DFT results

We ran PBEsol on the (100) surface plane of AlCCo2Y [Cmcm] (5.7 Å thick film) and found that its density of states N(E) averaged over approximately E_F ± 0.2 eV is 0.775 states/eV per atom.

When Ag5AuSn2 [Amm2] is calculated with HSE06, the average volume per atom is 20 Å3/atom.

When the (100) surface plane of Al2LaO6Sc [Imm2] (10.6 Å thick film) is calculated with PBEsol, the mean NN distance is 1.951 angstrom and the minimum interatomic distance is 1.793 angstrom.

We ran r²SCAN on the (100) surface plane of B2NP [Pmn2_1] (7.2 Å thick film) and found that its ionization potential is 5.9 eV.

We ran PBEsol on C4Cr7O4V [Cm] (remark: doubtful: the cells may be in different spin or electronic states, so their differences needn't come from the stated change) and found that its total magnetic moment per atom is 0.1 μ_B/atom.

When the (100) surface plane of MoO6TaV [P-42_1m] (7.1 Å thick film) is calculated with PBEsol (remark: doubtful: differences from other cells or methods may come from unequal k-meshes, smearings or other settings), the maximum atom-resolved spin moment is 0.479 Bohr magnetons.

We ran r²SCAN on the (11-20) surface plane of F6LiRbRu [P312] (7.9 Å thick film) and found that its total magnetic moment per atom is 0.4 μ_B/atom.

We ran HSE06 on CdS [Cm] and found that its average volume per atom is 26 Å3/atom. In experiments on CdS (F-43m), the volume is 24.81 Å³/atom (diffraction).

When Br3ClGeRb2 [Immm] is calculated with vdW-DF2, the directionally averaged hole effective mass (harmonic mean) is 0.285 m_e, the G_VRH is 7.24 GPa, the Young's modulus (Voigt–Reuss–Hill average) is 19.15 GPa, the Hill-averaged Poisson ratio is 0.324, the polycrystalline longitudinal elastic wave velocity v_l is 2.916 km/s and the aggregate shear-wave velocity V_S is 1.489 km/s.

We ran r²SCAN on the (110) surface plane of Ag5Au4 [I4/mmm] (6.1 Å thick film) and found that its mean NN distance is 2.863 angstrom, its film thickness t from the outermost nuclear positions is 4.128 angstrom and its minimum interatomic distance is 2.855 angstrom.

When the (110) surface plane of AlCoRh2 [Fm-3m] (6.3 Å thick film) is calculated with PBEsol, the surface energy is 2.2 J/m^2.

We ran PBEsol on the (11-20) surface plane of Ag2BaPd [R-3m] (6.9 Å thick film) and found that its density of states N(E) averaged over approximately E_F ± 0.2 eV is 0.564 states/eV per atom.

When a tungsten-on-platinum substitution in MnPt [P4/mmm] (substituted fraction x = 1/16) is calculated with HISS (remark: doubtful: the run may have ended in a false, metastable or unconverged electronic or spin state), the density of states N(E) averaged over approximately E_F ± 0.4 eV is 0.290 states/eV per atom and the maximum atom-resolved spin moment is 4.345 Bohr magnetons.

When the (11-20) surface plane of Cl6NbRb [R-3m] (4.8 Å thick film) is calculated with r²SCAN, the theoretical VBM–CBM gap is 2.7 eV.

We ran PBEsol on the (100) surface plane of CrIr2Rh [I-4m2] (3.8 Å thick film) (remark: doubtful: this method may have relaxed the cell to another structure than the given one) and found that its maximum atom-resolved spin moment is 2.103 Bohr magnetons.

When AsBa2H2Mg2P [P31m] is calculated with mBEEF, the enthalpy of formation is -0.9 eV atom⁻¹.

When the (110) surface plane of BGaTa4 [P4/mcc] (8.5 Å thick film) is calculated with PET-MAD-S 1.6 (machine-learned potential), the surface energy is 2.9 J/m^2.

We ran r²SCAN on N4Nb3Zr [P-6m2] and found that its density of states N(E) averaged over approximately E_F ± 0.4 eV is 0.252 states/eV per atom.

When a sheet of MoSSe [Pnnm] (2 layers) is calculated with rVV10, the directionally averaged hole effective mass (harmonic mean) is 1.194 m_e.

When the (110) surface plane of GePb4Te5 [I4] (21.3 Å thick film) is calculated with r²SCAN, the surface energy is 0.3 J/m^2.

We ran AM05 on a lutetium-on-yttrium substitution (17-fold site) in Ag3Ga8Y3 [C2/m] (substituted fraction x = 1/6) and found that its density of states N(E) averaged over approximately E_F ± 0.4 eV is 0.285 states/eV per atom.

When the (100) surface plane of Co2Sc2Zn [Immm] (11.8 Å thick film) is calculated with rev-vdW-DF2, the density of states N(E) averaged over approximately E_F ± 0.2 eV is 0.750 states/eV per atom.

When a cadmium-on-indium substitution in Cu6InO8 [Fm-3m] (substituted fraction x = 1/4) is calculated with PBEsol, the density of states N(E) averaged over approximately E_F ± 0.4 eV is 0.459 states/eV per atom.

When Bi3Co2La9Ni [P-3m1] is calculated with PBEsol, the theoretical VBM–CBM gap is 0.0 eV.

We ran HSE06 on Bi substituting for Y in YTaN2 [Pnma] (1 in 8) and found that its substitution energy E_sub is 6.8 eV.

We ran LDA on neutral interstitial boron in Ag5La [F-43m] (simulation box of 24 atoms) and found that its density of states N(E) averaged over approximately E_F ± 0.4 eV is 0.473 states/eV per atom.

When the (101) surface plane of B2Mo2V [P4/mbm] (5.5 Å thick film) is calculated with HSE06, the density of states N(E) averaged over approximately E_F ± 0.2 eV is 0.318 states/eV per atom.

We ran HSE06 on the (100) surface plane of As2Ba2Mg [Cmc2_1] (4.5 Å thick film) and found that its electron affinity is 1.3 eV.

When CoIr2Sc3 [P-3m1] is calculated with PBEsol, the density of states N(E) averaged over approximately E_F ± 0.4 eV is 0.371 states/eV per atom, the spin polarization near the Fermi level is 13.23 % and the maximum atom-resolved spin moment is 0.412 Bohr magnetons.

We ran r²SCAN+SOC on a cadmium-on-indium substitution (site 3 of 3) in In6Ni [P4/mmm] (substituted fraction x = 1/24) (remark: doubtful: it includes the strain energy of another functional's geometry) and found that its substitution energy E_sub is 0.1 eV.

When the (100) surface of MoIr2 [Pnma] (9.5 Å film) is calculated with HSEsol, the theoretical VBM–CBM gap is 0.0 eV.

We ran SevenNet-0 (machine-learned potential) on an arsenic-on-oxygen substitution (4-fold site) in CaO3Ti [Imma] (substituted fraction x = 1/24) and found that its substitution energy E_sub is 7.6 eV.